With r2SCAN, we obtain for Ni substituting for Ir in ZrIrRhIn (I-4m2) (1 in 8) a cell length a of 4.342 angstrom, a c lattice constant of 7.176 angstrom, an average of the 12 shortest interatomic distances from the doping site of 2.885 angstrom and a ΔV/V (per-atom volumes) of -0.461 %.
With HSE06, we obtain for Ru substituting for Si in thortveitite (Sc2Si2O7) (C2/m) (1 in 8) a cell length a of 6.557 angstrom, a lattice constant b of 8.515 angstrom, a c lattice constant of 4.732 angstrom, an average of the 4 shortest interatomic distances from the doping site of 1.887 angstrom and a ΔV/V (per-atom volumes) of 1.761 %.
Calculations on a Cd_Tl center (site 1 of 4) in S4 Si1 Tl4 (Cc) (1 in 16) with HSE06 yield a cell length a of 13.31 angstrom, a lattice constant b of 11.41 angstrom, a c lattice constant of 7.742 angstrom, an average of the 9 shortest interatomic distances from the doping site of 3.342 angstrom and a ΔV/V (per-atom volumes) of -0.374 %.
With r2SCAN, we obtain for a Sn_Bi center in Bi1 Pt2 Te3 (P3̄m1) (1 in 6) a cell length a of 8.151 angstrom, a c lattice constant of 5.411 angstrom, an average of the 3 shortest interatomic distances from the doping site of 2.758 angstrom and a ΔV/V (per-atom volumes) of -0.386 %.
Calculations on a two-dimensional crystal of Mo3 N1 S5 Se6 Ta3 (far pair) with r2SCAN yield a cell length a of 11.48 angstrom, a lattice constant b of 19.91 angstrom, a geometric thickness (center to center of the outermost atoms) of 3.485 angstrom and a minimum N–N separation of 6.610 angstrom.
Calculations on I substituting for Se (next to 3 Hf) in Hf2ZrS4Se2 (P3m1) (1 in 8) with r2SCAN+D3(BJ) yield a cell length a of 3.680 angstrom, a c lattice constant of 18.14 angstrom, an average of the 3 shortest interatomic distances from the doping site of 2.937 angstrom and a ΔV/V (per-atom volumes) of 0.952 %.
Calculations on Al1 Ga4 Ni1 (I4/mcm) with r2SCAN yield a cell length a of 6.221 angstrom and a c lattice constant of 9.645 angstrom.
When Zr6RuTe2 (P-62m) is measured, a = 7.82, c = 3.622 Å (polycrystal, 295 K, synchrotron powder XRD). With r2SCAN, we obtain for Zr6RuTe2 (P-62m) a cell length a of 7.874 angstrom, a c lattice constant of 3.636 angstrom, a theoretical density of 7.686 g/cm3, a mean NN distance of 2.851 angstrom and an average nearest-neighbor distance around Te (CN = 9) of 3.010 angstrom.
Calculations on Cu2 Hf5 W1 (Fmmm) with PBEsol (remark: doubtful: the cells may differ in a second way, such as a distortion that only some of them made, so their differences needn't come from the stated change) yield a cell length a of 6.366 angstrom, a lattice constant b of 6.376 angstrom, a c lattice constant of 14.21 angstrom, a mean NN distance of 2.819 angstrom and an average nearest-neighbor distance around W (CN = 14) of 3.102 angstrom.
With r2SCAN, we obtain for Sb substituting for As in chalcopyrite ZnSiAs2 (I-42d) (1 in 16) a cell length a of 5.640 angstrom, a c lattice constant of 10.97 angstrom, an average of the 4 shortest interatomic distances from the doping site of 2.550 angstrom and a ΔV/V (per-atom volumes) of 1.633 %.
With r2SCAN, we obtain for Co3 Cu1 Pt4 (P4/mmm) a cell length a of 2.695 angstrom, a c lattice constant of 14.73 angstrom, a theoretical density of 15.84 g/cm3, a mean NN distance of 2.635 angstrom and a minimum atomic pair distance r_min of 2.616 angstrom.
With r2SCAN, we obtain for Au4 Ba2 In3 Sb1 (P4̄m2) a cell length a of 4.983 angstrom and a c lattice constant of 10.77 angstrom.